Computed values

formula & symmetry & system & measured & theory & remark & result \\
\hline
MnAu4 & #12 & - & - & GGA-PBEsol & not the ground state & atomic volume 16 Å³ per atom \\
LuInO3 & R3c & on the lattice of LuBiO3 & - & HSE & - & shear modulus (VRH average) 33.67 GPa; Hill-averaged Young's modulus 83.34 GPa; elastic stiffness constant C11 115.5 GPa; elastic stiffness constant C12 48.41 GPa; elastic stiffness constant C13 6.33 GPa; elastic stiffness constant C33 126.0 GPa \\
CO2-III & - & ε_biax = +0.75% in the (010) plane & unstrained CO2 (Pa-3): volume = 14.82 Å³/atom (150 K, diffraction) & PBEsol+D3 & - & atomic volume 13 Å³ per atom \\
Ir3CuAl4 & I4/mmm & I4/mmm order with 42% unlike pairs & - & r²SCAN & - & formation energy -0.9 eV/atom \\